Task: estimate the DFT (PBEsol) result for WZ aluminum arsenide (+3% biaxial strain in the (0001) plane).
Answer: volume 24.0 Å³ per atom
In experiments on unstrained AlAs (F-43m), the volume is 22.67 Å³/atom (diffraction).

Q: What does DFT (PBEsol) give for CdHF in F-43m, cubic (remark: without LO-TO splitting)?
A: The highest zone-center phonon frequency is 557 cm⁻¹.

Task: estimate the DFT (PBEsol) result for LiFeBiNbO6 in Pm.
Answer: net magnetic moment 0.50 μB per atom

Q: What does DFT-LDA give for a sheet of SnVSe4 (+1% uniaxial strain along a shortest lattice vector) (remark: doubtful)?
A: The largest spin moment on one atom is 0.000 μB.

Q: What does HSE06 hybrid DFT give for SnGeSi2O8 in Imm2 (+2% biaxial strain in the (010) plane)?
A: The theoretical smallest direct gap is 3.957 eV.

Q: What does rigid-ion Morse (force field) give for titanium orthosilicate in F-43m, cubic?
A: The bulk modulus is 109 GPa.

Task: estimate the DFT-LDA result for TaTiSiGe in Pmm2, orthorhombic (+1% uniaxial strain along [010]).
Answer: theoretical band gap 0.00 eV

Q: What does TPSS give for TiZrHf2Si4 in Pm, monoclinic (-1.6% biaxial strain in the (010) plane)?
A: The density of states within about 0.2 eV of the Fermi level is 0.238 states/eV per atom.